DFT results

We ran optB88-vdW on ScGa₂ (#191) (remark: doubtful: it includes the strain energy of another functional's geometry) and found that its formation energy from the elements is -0.54 eV per atom.
We ran hybrid DFT (HSE06) on L10 TaIr (+0.5% uniaxial strain along [100]) and found that its cell volume per atom is 15.8 Å³ per atom. Experiment gives unstrained TaIr (Pmma) a volume of 15.47 Å³/atom (diffraction).
When Nb₂H (#12) is calculated with DFT (PBEsol), the cell volume per atom is 12.5 Å³ per atom.
When SrCd5Se6 (C2/m) is calculated with MS-B86bl, the formation energy from the elements is -0.69 eV per atom.
When LiTaPtCd (#216) is calculated with DFT (LDA), the electron band mass is 2.22 m₀.
We ran PET-MAD-S 1.6 (machine-learned potential) on RuAl₃ (#63) and found that its cell volume per atom is 15.0 Å³ per atom.
We ran DFT (PBEsol) on NaIrS2 (P-3m1) and found that its lowest optical-branch frequency at the BZ center (negative for an imaginary mode) is 116.7 1/cm.
We ran hybrid DFT (HSE06) on TaNbCo₃Cu (#160) (+3% biaxial strain in the (0001) plane) and found that its average DOS within approximately ±0.2 eV of the Fermi level is 0.393 states/eV per atom, its energy difference ΔE with respect to the unstrained lattice is 27.33 meV atom⁻¹ and its half-trace of the in-plane stress tensor (compression negative) is 11.04 GPa.
We ran WC on chalcopyrite ZnGeN₂ and found that its calculated smallest direct gap is 1.634 eV. As measured, ZnGeN2 (Pna21) has a band gap of 3.4 eV (vapor-liquid-solid grown, photoluminescence).
We ran DFT (PBEsol) on Mg₄ZnS₂Se₃ (#44) (-1.5% biaxial strain in the (001) plane) and found that its lowest optical-branch frequency at the BZ center (negative for an imaginary mode) is 44.42 1/cm, its average ε_∞ is 4.926 and its long-wavelength refractive index n_∞ averaged over polarisation directions is 2.220.
We ran DFT (LDA) on CaZnBiH (P3m1) and found that its cell volume per atom is 19.3 Å³ per atom.
We ran DFT (PBEsol) on TaReMoP₃ (#8) and found that its ρ(300 K) is 18.6 μΩ cm.
When Ir₂CuZn (#99) (+1.5% uniaxial strain along [100]) is calculated with MACE-MPA-0 (machine-learned potential), the cell volume per atom is 13.7 Å³ per atom.
When TiCr₅ (#12) (-2.4% biaxial strain in the (010) plane) is calculated with DFT (r2SCAN) (remark: without LO-TO splitting), the maximum zone-center phonon frequency (no LO-TO splitting) is 383 1/cm.
We ran revM06 on chalcopyrite AgAlTe₂ and found that its cell volume per atom is 30.8 Å³ per atom. As measured, it has a volume of 29.31 Å³/atom (diffraction).
We ran r²SCAN+rVV10 on MgSc₃O (#221) and found that its average DOS within approximately ±0.2 eV of the Fermi level is 0.513 states/eV per atom.
We ran DFT (r2SCAN) on CaPb2F6 (Immm) and found that its static relative permittivity is 19.0.
When delafossite ScCuO₂ (#166) (-1.6% uniaxial strain along [1-100]) is calculated with DFT (PBEsol), the lowest optical-branch frequency at the BZ center (negative for an imaginary mode) is 133.5 1/cm, the average ε_∞ is 6.154 and the long-wavelength refractive index n_∞ averaged over polarisation directions is 2.481.
We ran DFT (PBEsol) on stannite Cu2CdSnS4 (I-42m) and found that its mass per unit volume is 4.866 g/cm³, its mean NN distance is 2.334 Å, its lattice parameter along the a axis is 5.537 Å, its length of lattice vector c is 10.83 Å and its average distance from the S site to its 4 nearest neighbors is 2.385 Å. Experimentally, it has a density of 4.75 g/cm³ (tetragonal, experimental) and a = 5.586, c = 10.83 Å (298 K).
When Cs₂KAlCl₆ (#225) is calculated with r²SCAN+D3(BJ), the cell volume per atom is 29.5 Å³ per atom.
When D022 TaAl₃ (+1% biaxial strain in the (001) plane) is calculated with hybrid DFT (HSE06), the cell volume per atom is 15.9 Å³ per atom. Experimentally, unstrained TaAl3 (I4/mmm) has a volume of 15.75 Å³/atom (293 K, diffraction).
We ran SG4 on K₃F₂Br (#71) and found that its calculated smallest direct gap is 4.724 eV.
When ordered PbS₀.₄Te₀.₆ (#12) is calculated with DFT (LDA), the cell volume per atom is 28.8 Å³ per atom.
We ran vdW-DF3-opt2 on Cu₂ZnSiS₂Se₂ (#5) and found that its cell volume per atom is 19.5 Å³ per atom.